Within OFR2, Lu2Mg2Pt3 in R-3m, no. 166 (at the lattice parameters of Mg2Sc2Pt3) is found to have a DOS near EF (about ±0.2 eV) of 0.450 states/eV per atom.
Within DFT-HSE06, PuSn2 in Cmmm (remark: doubtful: it relaxed to a cell whose proportions differ from the given one's by over 8%) is found to have a net magnetic moment μ of 0.00 μ_B/atom.
Within mBJ, F6PbZr in Cmme, no. 67 (remark: doubtful) is found to have an effective mass of electrons of 8.75 mₑ.
In the lab, unstrained LiO (P63/mmc) shows an optical gap of 3.0 eV (powder, 295 K, UV/Vis diffuse reflectance). hexagonal LiO in P63/mmc, no. 194 (under uniaxial strain of -0.75% in the [1-100] direction) was studied in DD-r2SCANH, where its calculated lowest direct bandgap equals 6.601 eV and its median optical excitation energy equals 15.23 eV.